Simulation summary

CuNi2InSb in P3m1 by DFT (LDA) -> mean atomic volume 15 A^3/atom
BaPt2As2 in I4/mmm, tetragonal by DFT (r2SCAN) -> resistivity ρ at 300 K 23 μΩ cm
KBiSe2 in R3m, rhombohedral by DD-RSH-CAM -> computed direct band gap 2.152 eV; vs lab value: KBiSe2 (alloy, Fm-3m): band gap 0.84 eV (diffuse reflectance)
Sn2PtS3Se3 in Cm, monoclinic by rVV10 -> mean atomic volume 24 A^3/atom